S4TeZr, ultrathin sheet; r2SCAN; EA: 4.8 eV
TaIrSi (space group Pnma), Cd substituting for Ta, 1 in 8; PBEsol; density of states within about 0.4 eV of the Fermi energy: 0.390 states/eV per atom
Pd4V3 (space group #191), neutral antisite palladium on the vanadium sublattice (Pd_V), 28-atom cell; HSE06; density of states within about 0.4 eV of the Fermi energy: 0.650 states/eV per atom
Al3Ga3N5Sb (space group #156); MS-PBEl (remark: doubtful: it includes the strain energy of another functional's geometry); heat of formation: -0.7 eV per atom
ordered Sn0.4Ge0.6Se0.2Te0.8 (11-20) surface (space group #160), 8.5 Å film; PBEsol; theoretical bandgap energy: 0.5 eV
C4CrMo3 (100) surface (space group #44), 7.1 Å film; LDA; density of states within about 0.2 eV of the Fermi energy: 0.533 states/eV per atom
Ba2O6SnY (space group #225), fluorine atom occupying an oxygen lattice site (FO), 1 in 18; PBEsol; energy of substitution: -3.3 eV
ScMn4P2 (space group P42/mnm), (100) surface, 13.5 Å film; LDA (remark: doubtful); electron work function: 5.0 eV
AgAuS8Sc2Sn2 (space group #44); r2SCAN; heat of formation: -1.0 eV per atom
BaMgPdSr (11-20) surface (space group #160), 9.1 Å film; HSE06; density of states within about 0.2 eV of the Fermi energy: 0.554 states/eV per atom
F6PdSr (space group #166); PBEsol+DMFT; largest screened d-shell local moment in the paramagnetic phase: 0.053 Bohr magnetons; max. instantaneous d moment: 1.001 Bohr magnetons
gamma′-trinickel aluminide (space group #221); PBEsol; density of states within about 0.4 eV of the Fermi energy: 0.950 states/eV per atom; spin polarization near the Fermi level: -24.61 %; modulus of rigidity (Hill average): 95.94 GPa; aggregate Young's modulus Y (VRH): 248.8 GPa; single-crystal elastic constant C11: 271.8 GPa; single-crystal elastic constant C12: 170.0 GPa [experiment: shear modulus = 77 GPa (γ', polycrystalline average), Young's modulus = 203.1 GPa (cubic L12, ceramic, 300 K), C11 = 230 GPa (L1_2, extrapolated to 0 K), C12 = 149 GPa (L1_2, extrapolated to 0 K)]
BrHIY (space group #186), sulfur atom occupying a bromine lattice site (SBr), 1 in 8; rVV10 (remark: doubtful); M_tot per cell: 0.402 Bohr magnetons; max. atomic spin moment ms: 0.127 Bohr magnetons
V6Ga2C (space group I4/mmm); SevenNet-l3i5 (machine-learned potential) (remark: doubtful: it relaxed to a cell whose proportions differ from the given one's by over 8%); heat of formation: -0.3 eV per atom
ordered MgZr0.5Ti0.5N2 (space group #10), scandium atom occupying a zirconium lattice site (ScZr), 1 in 4; r2SCAN+SOC (remark: doubtful: it includes the strain energy of another functional's geometry); energy of substitution: 1.1 eV
ordered TlO3Br0.5Cl0.5 (space group #160); BEEF-vdW; single-crystal elastic constant C33: 12.76 GPa; single-crystal elastic constant C44: 5.51 GPa; highest Γ-point phonon frequency of the simulation cell: 855.0 cm⁻¹; energy relative to the composition-weighted average of TlO3Cl and TlO3Br in their R3m forms: 2.562 meV atom⁻¹; Hill-averaged Poisson ratio: 0.291; polycrystalline P-wave velocity: 2.015 km/s
SiC2N4 (space group Pn-3m), W substituting for Si, 1 in 8; PBEsol+SOC; M_tot per cell: 1.979 Bohr magnetons; max. atomic spin moment ms: 0.998 Bohr magnetons; largest single-atom μ_orb (magnitude): 0.199 Bohr magnetons
LiAg3I4 (space group I-42m); r2SCAN; a-axis lattice constant: 6.535 angstrom; lattice parameter c: 13.05 angstrom
Ba2Mg4GaSn3 (space group P-4m2), neutral Ba interstitial, 30-atom cell; r2SCAN+SOC; density of states within about 0.4 eV of the Fermi energy: 0.232 states/eV per atom
SbSeZr (100) surface (space group #71), 3.8 Å film; LDA; electron work function: 4.2 eV
Ba6F2NO3 (space group #12); HSE06; density of states within about 0.4 eV of the Fermi energy: 0.180 states/eV per atom
ordered Cs1.5K0.5S (space group #115); HSE06; theoretical bandgap energy: 2.8 eV
Ca2Pt4AgGa3 (space group P-4m2); r2SCAN+SOC; density of states within about 0.4 eV of the Fermi energy: 0.356 states/eV per atom
As4BeGeSiZn (space group #82); PBEsol; incompressibility: 75 GPa